| Crystal | Space group | Case | experiment | Method | Remark | Result |
|---|---|---|---|---|---|---|
| Mn2AlSn2 | Cmce | - | - | DFT (PBE) | - | cell volume per atom 17.2 Å3/atom |
| Na2CaNI | P4/mmm | - | - | PET-OMat-S (machine-learned potential) | without LO-TO splitting | highest optical phonon frequency at Γ 320 cm⁻¹ |
| In2ScAlN4 | Cm | +1% uniaxial strain along [100] | - | WC | - | electron effective mass 0.18 m_0 |
| Na2S | P63/mmc | at 2 GPa | Na2S (Fm-3m) at ambient pressure: volume 23.39 Å³/atom (diffraction) | DFT (PBE) | - | cell volume per atom 19.4 Å3/atom |
| CaCoCl5 | C2/c | - | - | DFT (PBEsol) | - | formation enthalpy -1.31 eV per atom |
| Na3LiZn2S4 | Imm2 | +2.4% uniaxial strain along [100] | - | MACE-MPA-0 (machine-learned potential) | - | strain energy 2.607 meV atom⁻¹; uniaxial stress (tension positive) 1.620 GPa |
| ordered Ni3Ge0.5Si0.5 | P4/mmm | -2% biaxial strain in the (001) plane | - | DFT (PBE) | - | lattice parameter a 3.471 Å; length of lattice vector c 7.230 Å; density 8.635 g/cm^3; average nearest-neighbor distance ⟨d_NN⟩ 2.454 Å; shortest Ni–X distance (X in the first shell) 2.454 Å; longest Ni bond length in the first coordination shell 2.541 Å |
| BiSb3Se6 | - | two-dimensional structure | - | DFT-LDA | - | calculated E_g 0.49 eV |
| Pb4Zn2SeTe5 | Pm | +1% uniaxial strain along [100], other dimensions held | - | DFT (PBE) | - | strain energy 0.167 meV atom⁻¹; uniaxial stress (tension positive) 0.228 GPa |
| Si5CGe4 | Imm2 | - | - | DFT (PBEsol) | without LO-TO splitting | highest optical phonon frequency at Γ 724 cm⁻¹ |
| ordered ZnS0.5Se0.5 | Cm | - | - | DFT (PBE) | - | calculated E_g 1.65 eV |
| TiSi2O6 | C2 | - | - | MACE-MPA-0 (machine-learned potential) | - | cell volume per atom 15.2 Å3/atom |